1. cubic perovskite gadolinium aluminate: HSE06 calculated bandgap energy 4.52 eV [experiment: GdAlO3 (Pnma): optical gap 7.08 eV (host exciton energy)]
2. Mn(NH3)2F2 [C2/m]: HSE06 calculated bandgap energy 4.37 eV
3. orthorhombic Fr₂LiTaS₄ [Fddd]: r2SCAN+rVV10 calculated bandgap energy 3.03 eV
4. AgAuZn2 [P4/mmm]: r2SCAN calculated bandgap energy 0.00 eV
5. Na2DyTmTe4 [P2/m]: HSE06 (remark: 4f levels left out) calculated bandgap energy 1.79 eV
6. KLaPuBr6 [P-31c]: HSE06 calculated bandgap energy 1.53 eV
7. LaCu3Co4O12 [Im-3]: HSE06 calculated bandgap energy 2.13 eV
8. orthorhombic BiSb₂Se₄ [Cmcm]: HSE06 calculated bandgap energy 0.00 eV
9. orthorhombic Ba₃AlS₄Br [Pnma]: r2SCAN+rVV10 calculated bandgap energy 3.51 eV
10. monoclinic C₁₁H₉N₃O₄ [P2₁/m]: r2SCAN+rVV10 calculated bandgap energy 2.72 eV
11. monoclinic Mg₂Ni₂Sn [C2/c]: HSE06 calculated bandgap energy 0.00 eV
12. triclinic C₂₄H₂₆N₄O₆S₂ [P-1]: HSE06 calculated bandgap energy 2.62 eV